DFT results

1. Cs2Al2P2S (C2/m), +1% biaxial strain in the (001) plane: DFT-PBEsol volume per atom 27.5 Å³/atom
2. anti-CdI2-type tantalum hemicarbide: GAM volume per atom 13.6 Å³/atom; vs lab value: volume 13.77 Å³/atom (293 K, diffraction)
3. NbNi2 (Immm), +1.2% (001) biaxial strain: MS1 volume per atom 12.9 Å³/atom
4. AgPtSb (F-43m): DFT-r2SCAN volume per atom 21.0 Å³/atom
5. ordered Mg0.5Cd0.25Zn0.25Te (Cm): DFT-r2SCAN volume per atom 32.8 Å³/atom
6. VW2NbSi8 (P4/mmm): LAK volume per atom 13.7 Å³/atom
7. K2Mg2SbBi (P4mm): DFT-HSE06 volume per atom 32.9 Å³/atom
8. VW2MoSi8 (P4/mmm): DFT (LDA) volume per atom 13.0 Å³/atom